- Ca₂CoO₃ (space group Immm, #71): DFT (PBEsol) energy of formation -2.33 eV/atom
- Mg2Hg3Te5 (space group I-4m2): r2SCAN meta-GGA energy of formation -0.53 eV/atom
- CaNiPN (space group P4/nmm, #129): vdW-DF-cx energy of formation -1.09 eV/atom
- Sr₃Si₅ (space group P6̄2m, #189): r2SCAN meta-GGA energy of formation -0.45 eV/atom
- K3VSe4 (space group I-43m): r²SCAN+SOC energy of formation -1.22 eV/atom
- barium titanium sulfide (space group R3̄c, #167): DFT-LDA (remark: doubtful: it includes the strain energy of another functional's geometry) energy of formation -1.82 eV/atom
- TiMoCN (space group Pmm2): RPA@r²SCAN energy of formation -0.53 eV/atom
- AuCd₂AlS₄ (space group I4̄2m, #121): r2SCAN meta-GGA energy of formation -0.78 eV/atom
- Sc2Hf2O7 (space group Fd-3m): DFT (PBEsol) energy of formation -3.37 eV/atom
- YSeO₃F (space group P2₁/m, #11): r²SCAN+rVV10 energy of formation -2.61 eV/atom
- MgY3O (space group Pm-3m): SCAN (remark: doubtful: it includes the strain energy of another functional's geometry) energy of formation -1.35 eV/atom
- cubic distrontium silicide: RPA@r²SCAN energy of formation -0.43 eV/atom; vs experiment: Sr2Si (Pnma): formation enthalpy -119.1 kJ/mol (powder, 298 K, Knudsen effusion mass spectrometry and weight loss)